Calculated properties

WAs (P4/nmm) by r²SCAN → volume per atom 15.7 Å³ per atom
CuAg₃Al₃ (R3m) by EAM (force field) → volume per atom 16.1 Å³ per atom
Co2NiPd (P4/nmm) by LDA → volume per atom 11.2 Å³ per atom
Tl₂CrFCl₃ (Immm) by PBEsol (remark: doubtful: it relaxed to a cell whose proportions differ from the given one's by over 8%) → volume per atom 23.5 Å³ per atom
La2Y3LuO9 (P3m1), +0.8% biaxial strain in the (10-10) plane by HSE06 → volume per atom 14.4 Å³ per atom
cubic lead cobalt tungstate by PET-OMat-S (machine-learned potential) → volume per atom 13.2 Å³ per atom
Pd3Al (Fm-3m) by PBEsol → volume per atom 14.4 Å³ per atom
wurtzite HgTe (P63mc) by WC → volume per atom 34.7 Å³ per atom [observed: HgTe (F-43m): volume = 33.85 Å³/atom (diffraction)]
PtTi4Al5 (P4/m) by PET-OMat-S (machine-learned potential) → volume per atom 16.0 Å³ per atom
lanthanum orthotantalate (I4₁/a), under an applied pressure of 10 GPa by PET-OMat-S (machine-learned potential) → volume per atom 13.3 Å³ per atom [observed: LaTaO4 (Cmc21) at ambient pressure: volume = 13.61 Å³/atom (diffraction)]
Fe₂Pd₃Ni₃ (Pm), biaxially strained by -0.75% in the (001) plane by PBEsol → volume per atom 12.2 Å³ per atom
Cs₂SiH₆ (Fm-3m), under uniaxial strain of +2% in the [001] direction by PBEsol → volume per atom 16.1 Å³ per atom
MgV₂O₂F₈ (C2/m), biaxially strained by -1% in the (001) plane by rev-vdW-DF2 → volume per atom 14.1 Å³ per atom
NiAg3Al3 (R3m) by EAM (force field) → volume per atom 16.1 Å³ per atom
ruthenium diselenide (P4₂/mnm) by CHGNet 0.3.0 (machine-learned potential) → volume per atom 20.6 Å³ per atom [observed: RuSe2 (Pa-3): volume = 17.42 Å³/atom (diffraction)]
TaRuFeIn (F-43m) by r²SCAN → volume per atom 15.0 Å³ per atom